## CsLiHfZrS5 [Cm]
HSE06 results
computed band gap: 2.5 eV

## trigonal Na2Ga3N3 [P3m1, trigonal]
r2SCAN results
ratio of the second-greatest to the greatest of the three principal plasma energies: 1
mean ε2 of the transitions between bands from 800 to 2500 nm: 8.7
mean absorption of a small sphere in water from 700 to 1350 nm: 27.2 μm² per μm³
mean absorption of a small sphere in water from 400 to 700 nm: 23.0 μm² per μm³

## rhombohedral NaSnBr3 [R3c, rhombohedral]
an optimally tuned hybrid with spin-orbit coupling results
computed band gap: 3.8 eV

## hexagonal BaN6 [P63/m, hexagonal]
r2SCAN results
largest atomic moment: 0.11 μB
magnetisation: 0.13 T
size of the spin polarisation at Fermi level: 85 %
lead of parallel spins over the best other order: 9 meV per magnetic atom

## Ti2PTe2 [R-3m]
r2SCAN results
spin polarisation of the current, negative for the minority spin: 0.0 %
lowest plasma frequency of any direction: 1.99 eV
highest plasma frequency of any direction: 3.80 eV
resistivity times mean free path: 21.8 10⁻¹⁶ Ω m²
resistivity times mean free path, along the best axis: 16.6 10⁻¹⁶ Ω m²
resistivity times mean free path, along the worst axis: 58.1 10⁻¹⁶ Ω m²

## tetragonal GeTe [I4mm, tetragonal]
optB86b-vdW results
formation energy: -0.1 eV per atom
expt.: GeTe (R3m): formation enthalpy = -33.4 kJ/mol, or -0.173 eV/atom (298 K)

## zircon-type LuPO4
HSE06 results
computed least direct gap: 7.99 eV
density: 6.46 g/cm³
energy above competing phases: -171 meV/atom
expt.: optical gap = 8.6 eV (host exciton creation energy), density = 6.5 g/cm³ (single crystal, Ce-activated)

## cubic LaAlO3
r2SCAN results
volume: 11 Å³ per atom
expt.: volume = 11.08 Å³/atom (diffraction)

## C49 TiGe2
r2SCAN results
net magnetic moment: 0.0 μB per atom

## ZnSb2O3Cl2 [Pnma]
optB86b-vdW results
formation energy: -1.4 eV per atom

## tetragonal In2TeSe2 [I41md, tetragonal], start: r²SCAN
GW (G0W0@r²SCAN) results
computed band gap: 2.7 eV

## orthorhombic ScOBr [Pmmn, orthorhombic], gap: own, wavelength: 589, thickness: 500
r²SCAN+D4 results
computed height of the onset of absorption above the band gap: 0.36 eV
computed Kane energy of the transition across the least direct gap: 0.21 eV
spread of the onset of absorption between polarisations: 0.25 eV
absorption coefficient at 589 nm: 0.00 per μm
limiting solar efficiency of a film 500 nm thick: 0.0 %
refractive index at 589 nm: 2.08

## orthorhombic Rb3NbTe4 [Pnma, orthorhombic]
HSE06 results
computed band gap: 1.9 eV

## tetragonal K2TlCl3 [P4/mmm, tetragonal]
r²SCAN, of the electrons alone, at long wavelengths results
birefringence: 0.074
refractive index: 1.797

## CuCoO2 [P63/mmc]
r²SCAN+U results
volume: 10 Å³ per atom
expt.: CuCoO2 (R-3m): volume = 10.05 Å³/atom (diffraction)

## rhombohedral NaAsF6 [R-3, rhombohedral]
r²SCAN+rVV10 results
remark: without LO-TO splitting
highest zone-center phonon frequency: 689 cm⁻¹

## monoclinic ordered Ga0.75Al0.25S [P21/m, monoclinic]
r2SCAN results
density-of-states mass of the electrons: 1.13 mₑ
electron mass in the lightest direction: 0.48 mₑ
electron mass in the heaviest direction: 0.95 mₑ
electrons' distance to the next band at their edge: 0.04 eV
density-of-states mass of the holes: 2.51 mₑ
hole mass in the lightest direction: 0.29 mₑ

## Li2BaSiS4 [I-42m]
r2SCAN results
density: 2.90 g/cm³
energy above competing phases: -9 meV/atom
cohesive energy: 4.31 eV/atom

## Na3Zn2SbO6 [C2/m]
r2SCAN results
volume: 11 Å³ per atom

## orthorhombic Li4CuCl5 [Cmmm, orthorhombic]
HSE06 results
computed least direct gap: 4.27 eV

## NaN3 [I4/mcm]
PBEsol results
density: 2.16 g/cm³
expt.: NaN3 (hexagonal, R-3m): density = 1.846 g/cm³ (293 K)

## tetragonal BiBeO2F [P4mm, tetragonal]
r2SCAN results
volume: 12 Å³ per atom

## rock-salt LuTe [Fm-3m]
r²SCAN+rVV10 results
net magnetic moment: 0.0 μB per atom

## CsLuS2 [P-3m1]
r2SCAN results
remark: without LO-TO splitting
highest zone-center phonon frequency: 284 cm⁻¹